Q: What does PBEsol give for YIn₃N₄ (R3̄m, #166) (fixed YSc₃N₄ cell)?
A: The mean nearest-neighbour distance is 2.283 Å and the In-site bond length averaged over the 6 nearest neighbours is 2.281 Å.

Task: estimate the PBEsol result for a sheet of CdPb5O6.
Answer: E_vac − E_CBM 2.3 eV

Task: estimate the r2SCAN result for Heusler LiPd2Ge (Fm-3m).
Answer: cell volume per atom 14 Å^3/atom

Task: estimate the PBEsol result for CoAl₄ (Ccce, #68).
Answer: density of electronic states g(E) within roughly 0.2 eV on either side of the Fermi level 0.665 states/eV per atom

Task: estimate the PBE+U result for Rb₂Fe₄Zn₂O₇ (P4₂/mnm, #136).
Answer: lattice parameter a 10.95 Å and cell parameter along the c axis 3.630 Å

Task: estimate the r2SCAN result for CuAu-I-type Ga₂SbAs (remark: without LO-TO splitting).
Answer: highest phonon wavenumber at q = 0 (without LO–TO splitting) 245 cm⁻¹

Task: estimate the GLLB-SC result for CdZnTe₂ (Cm, #8) (under biaxial strain of -1.5% in the (001) plane).
Answer: calculated lowest direct band-gap energy E_dir 1.518 eV

Q: What does PBEsol give for Sc₃Y₂N₅ (R3̄m, #166) (remark: without LO-TO splitting)?
A: The highest phonon wavenumber at q = 0 (without LO–TO splitting) is 603 cm⁻¹.

Q: What does PET-MAD-S 1.6 (machine-learned potential) give for FeSi-type RhSn (-1% strain applied along the [110] axis)?
A: The cell volume per atom is 17 Å^3/atom.
As measured, unstrained RhSn (P213) has a volume of 16.90 Å³/atom (diffraction).

Task: estimate the PBEsol result for L12 AuCu₃ (+2% strain applied along the [001] axis).
Answer: cell volume per atom 13 Å^3/atom
As measured, unstrained AuCu3 (Pm-3m) has a volume of 13.08 Å³/atom (diffraction).

Q: What does PBEsol give for hafnium silicate (HfSiO₄) (P4̄m2, #115)?
A: The lowest q = 0 optical phonon frequency ν_opt (minus sign if imaginary) is -137.9 cm⁻¹, the mean electronic dielectric constant ε∞ is 4.878, the direction-averaged n(0) is 2.209 and the birefringence (ne − no) is -0.025.
Experimentally, HfSiO4 (phase not stated) has an electronic permittivity of 3.8.

Task: estimate the r2SCAN result for Ba2ZrMoO6 (Fm-3m).
Answer: density of electronic states g(E) within roughly 0.2 eV on either side of the Fermi level 0.315 states/eV per atom and DOS spin polarization near EF 99.93 %

Q: What does r2SCAN give for AgCu6In5 (P3m1) (at 4 GPa)?
A: The cell volume per atom is 17 Å^3/atom.

Task: estimate the PBE result for Y₄Al₄Ge₃Si (Amm2, #38) (remark: doubtful: it includes the strain energy of another functional's geometry).
Answer: heat of formation -0.7 eV/atom

Q: What does PBE give for CrPtS4 (P2/m)?
A: The density of electronic states g(E) within roughly 0.2 eV on either side of the Fermi level is 0.427 states/eV per atom, the DOS spin polarization near EF is 31.22 % and the maximum spin magnetic moment on a single atom is 2.931 μ_B.

Q: What does LDA give for MnVSb₂Br₂ (Pm, #6) (fixed MnVAs₂Br₂ cell)?
A: The calculated energy band gap is 0.0 eV.

Q: What does r2SCAN give for hexagonal indium nitride (ε = +1.5% along [11̄00], all other strain components zero)?
A: The mean nearest-neighbour distance is 2.174 Å, the smallest first-neighbour distance of nitrogen is 2.174 Å and the longest N bond length in the first coordination shell is 2.182 Å.

Q: What does PBEsol0 give for rubidium auride (RbAu) (Pm3̄m, #221)?
A: The calculated energy band gap is 1.1 eV.

Q: What does PET-MAD-S 1.6 (machine-learned potential) give for Ge₂SiC (P4̄m2, #115) (under biaxial strain of +1% in the (001) plane)?
A: The cell volume per atom is 17 Å^3/atom.

Q: What does GW (G0W0 from PBE) give for zinc-blende cadmium selenide (F4̄3m, #216)?
A: The calculated lowest direct band-gap energy E_dir is 1.274 eV.
As measured, it has a band gap of 1.7 eV (sphalerite, 300 K, direct).

Q: What does LDA give for Zr₂CN (P4mm, #99)?
A: The density of electronic states g(E) within roughly 0.4 eV on either side of the Fermi level is 0.261 states/eV per atom.

Task: estimate the PBE result for a free-standing 2D crystal of MoReS₄ (biaxially strained in plane by +1.6%) (remark: without LO-TO splitting).
Answer: highest phonon wavenumber at q = 0 (without LO–TO splitting) 412 cm⁻¹

Task: estimate the MACE-MPA-0 (machine-learned potential) result for CuPt-ordered Ga₂PAs (under biaxial strain of +1% in the (0001) plane) (remark: without LO-TO splitting).
Answer: highest phonon wavenumber at q = 0 (without LO–TO splitting) 332 cm⁻¹

Q: What does PBE give for Ga₃AlAs₄ (Pmm2, #25) (+3% strain applied along the [100] axis)?
A: The cell volume per atom is 24 Å^3/atom.

Task: estimate the PBE result for WMo₇Ir₅Pt₃ (Pm, #6) (+2% strain applied along the [001] axis).
Answer: density of electronic states g(E) within roughly 0.4 eV on either side of the Fermi level 0.605 states/eV per atom

Task: estimate the GW (G0W0 from PBEsol) result for Pb2SSe (R-3m).
Answer: calculated energy band gap 0.8 eV
In the lab, PbS0.5Se0.5 (alloy, Fm-3m) shows a band gap of 0.33 eV (300 K).

Task: estimate the GW (G0W0 from PBE) result for GeSiO₄ (Cmmm, #65) (-1.6% strain applied along the [100] axis).
Answer: calculated lowest direct band-gap energy E_dir 5.667 eV

Task: estimate the r2SCAN+rVV10 result for Mg₃GaAlO₆ (R3m, #160) (+0.5% strain applied along the [0001] axis).
Answer: calculated energy band gap 3.8 eV

Q: What does MACE-MPA-0 (machine-learned potential) give for MgPdGa₆ (P4/mmm, #123)?
A: The single-crystal elastic constant C44 is 5.30 GPa, the Poisson's ratio from the Hill-averaged bulk and shear moduli is 0.439, the polycrystalline longitudinal elastic wave velocity vl is 3.312 km s⁻¹, the transverse elastic wave velocity in the polycrystal is 1.095 km s⁻¹ and the Debye temperature from elastic constants is 139.0 K.

Task: estimate the BLYP result for ScBPAs (R3m).
Answer: harmonic mean of the directional hole effective masses 0.565 m_0

Q: What does MACE-MPA-0+D3(BJ) (machine-learned potential) give for ZrSnSe₄ (P3̄m1, #164) (+2.4% (0001) biaxial strain, out-of-plane dimension fixed)?
A: The energy relative to the unstrained structure is 10.53 meV per atom and the mean in-plane stress (negative in compression) is 2.645 GPa.

Task: estimate the PBEsol result for Cs₂NaSbCl₆ double perovskite.
Answer: me* 0.55 m_0